First-principles data

* Fe3(AsO4)2(O2)4 in P-1, triclinic: r2SCAN+U bulk modulus 41 GPa
* Tl3La2PmS6 in C2/m: r2SCAN+rVV10 (remark: 4f levels left out) calculated SOC-corrected band gap 2.06 eV, calculated minimum direct band gap with spin-orbit coupling 2.18 eV
* hexagonal LaBr3 in P63/m, on the r2SCAN+rVV10 structure: G₀W₀@PBE calculated direct gap Eg^dir 5.42 eV [observed: band gap 5.9 eV]
* CaNi5 in Imma: r2SCAN+SOC magnetic anisotropy constant K 0.85 MJ/m³, magnetocrystalline anisotropy energy 0.085 meV per magnetic atom, anisotropy field Ba 5.7 T, magnetic hardness parameter κ 2.75, theoretical (BH)_max 28 kJ/m³
* Li4GaRuO6 in C2: r2SCAN+SOC Ru orbital magnetic moment (spin quantization axis along [0.26 −0.03 1]) -0.013 μ_B, Ru orbital magnetic moment (spin quantization axis along [0.15 1 0.10]) -0.009 μ_B
* MnAl3 in Pnma: r²SCAN Mn 3d PDOS at EF (states/eV/Mn atom) 0.54, Al 3p PDOS at EF (states/eV/Al atom) 0.19
* IrCu5Ga2 in Pbam, orthorhombic, recoil-free γ-ray resonance absorption by iridium-193: r²SCAN Ir Mössbauer ΔEQ -2.30 mm/s, Vzz at the Ir nucleus -13.0 ×10²¹ V/m², EFG asymmetry parameter η at the Ir site 0.97
* ZnAuO2 in R-3m, rhombohedral: r²SCAN Vzz at the Au nucleus -33.0 ×10²¹ V/m², EFG asymmetry parameter η at the Au site 0.00
* Ta7Ru6B8 in P6/m: r²SCAN first (lowest) plasmon energy 22.93 eV, spectral width of the indefinite-permittivity range 0.00 eV
* orthorhombic SnS(100)/orthorhombic MgB7(001) interface: r2SCAN+rVV10 with HSE06 band edges (remark: this method missed its lab check) CBM of SnS relative to MgB7 -0.25 eV
* MnScInF6 in P312, trigonal: r2SCAN+SOC Mn orbital moment for magnetization along the c axis 0.002 μ_B, m_orb(Mn) for M ∥ [1 −1 0] 0.002 μ_B
* CdIn4Sb4Se in R3m, rhombohedral: r2SCAN+SOC (remark: The undoped crystal's own electrons and holes change the coefficient by 10 μV/K or more up to 10¹⁸ per cm³ at 300 K, up to 10¹⁹ at 600 K and up to 10²⁰ at 900 K, and the second set's often at heavier doping and lower temperature too. Those values, of which some even have their sign reversed, hang on the gap, and on giving electrons and holes the same relaxation time. r2SCAN can close a real gap. HSE06 gives these bands a gap of 0.09 eV) Seebeck tensor component Scc at 300 K without doping -110 μV/K, Seebeck tensor component Scc at 600 K without doping -138 μV/K, Seebeck tensor component Scc at 900 K without doping -146 μV/K
* MnCoAl5 in P4/mmm, tetragonal: r2SCAN+SOC Mn orbital moment for magnetization along the c axis 0.015 μ_B, orbital magnetic moment of manganese with spins along the a axis 0.013 μ_B
* AuBe12 in I4/mmm, tetragonal: r²SCAN Vzz at the Au nucleus 6.84 ×10²¹ V/m², EFG asymmetry parameter η at the Au site 0.00, modulus of the gold nuclear quadrupole coupling e²Qq/h 90.5 MHz, highest-frequency Au NQR line 45.2 MHz
* Tl3VSe4 in I-43m, Br on Se's site, in the growth that favours it most: r2SCAN+rVV10 with HSE06 band edges (remark: further charges may be stable) formation energy (charge -1, Fermi level at VBM) 2.46 eV
* CaAuP in P63/mmc, hexagonal, holes: HSE06+SOC peak relaxation-time-normalized power factor at 300 K 3.6 ×10¹⁰ W/(m K² s), peak relaxation-time-normalized power factor at 600 K 11 ×10¹⁰ W/(m K² s), peak relaxation-time-normalized power factor at 900 K 18 ×10¹⁰ W/(m K² s)
* tetragonal Nb4N5(100) grown on Fe2P-type Pd2Si(10-10): r2SCAN+rVV10 interface separation energy 2.10 J m⁻², shortest nearest-neighbour distance across the interface 1.81 Å, work function of Nb4N5 minus that of Pd2Si -1.44 eV
* wurtzite-derived Zn2PN3: r²SCAN (remark: signs depend on the cell's orientation) Pockels tensor component r33 0.10 pm/V
* RuIrB2 in P-6m2, hexagonal: r²SCAN Vzz at the Ru nucleus -1.12 ×10²¹ V/m², modulus of the ruthenium nuclear quadrupole coupling e²Qq/h 12.5 MHz, highest-frequency Ru NQR line 3.75 MHz, Vzz at the Ir nucleus -16.1 ×10²¹ V/m², EFG asymmetry parameter η at the Ir site 0.00
* Na2CaP4O12 in P4/nbm, tetragonal, temp. 300 K: r²SCAN median relaxation time of heat-carrying phonons 2.8 ps
* LaIr2B2 in Fddd, orthorhombic: r²SCAN Vzz at the Ir nucleus 23.4 ×10²¹ V/m², EFG asymmetry parameter η at the Ir site 0.56
* orthorhombic Ba2In2O5, In interstitial, Δμ at the growth limit of lowest defect ΔHf: r2SCAN with HSE06 band edges (remark: further charges may be stable) formation energy (charge +3, Fermi level at VBM) -2.74 eV, formation energy (charge +1, Fermi level at VBM) 0.67 eV
* cubic Ge(110) grown on cubic Si(110), lattice match 3: r2SCAN+rVV10 potential energy step across the interfacial dipole layer -0.08 eV
* La4YN4 in C2/m, monoclinic: r²SCAN magnetic moment per atom 0.0 μB per atom
* CaAu4Al4 in P42/nmc, 197Au Mössbauer spectrum: r²SCAN Au Mössbauer ΔEQ -1.99 mm/s, Vzz at the Au nucleus -18.8 ×10²¹ V/m², EFG asymmetry parameter η at the Au site 0.09
* CuHg2AlTe4 in Pmn21, orthorhombic, Hg-site Gd: HSE06 (remark: 4f levels left out) E(+/−) - E_VBM 0.89 eV, E_CBM - E(+/−) 0.12 eV
* Ni6Pt2Ge in C2/m, monoclinic: r2SCAN+SOC Pt orbital magnetic moment (spin quantization axis along [−0.28 0 1]) 0.070 μ_B, μ_orb of Pt (spins ∥ b) 0.083 μ_B
* Ni7RhPt2 in P-1, triclinic: r2SCAN+SOC Rh orbital magnetic moment (spin quantization axis along [1 0.17 −0.26]) 0.019 μ_B, Pt orbital magnetic moment (spin quantization axis along [1 0.17 −0.26]) 0.051 μ_B, Rh orbital magnetic moment (spin quantization axis along [1 −0.05 0.95]) 0.035 μ_B, Pt orbital magnetic moment (spin quantization axis along [1 −0.05 0.95]) 0.071 μ_B
* c-Zr3N4 in I-43d, cubic, temp. 300 K: r²SCAN 50% quantile of the κL-weighted phonon frequency distribution 99 cm⁻¹, 90% quantile of the κL-weighted phonon frequency distribution 246 cm⁻¹
* EuGeS3 in P-1: r2SCAN+U θCW 2.2 K
* LaAuGa5 in P4/mmm: r²SCAN Vzz at the Au nucleus -1.74 ×10²¹ V/m², EFG asymmetry parameter η at the Au site 0.00
* K2Pd(SO4)2 in P-1, triclinic, temp. 300 K: r²SCAN lattice contribution to the thermal conductivity along a within one grain of size 100 nm 2.0 W/(m·K), lattice contribution to the thermal conductivity along c within one grain of size 100 nm 0.77 W/(m·K)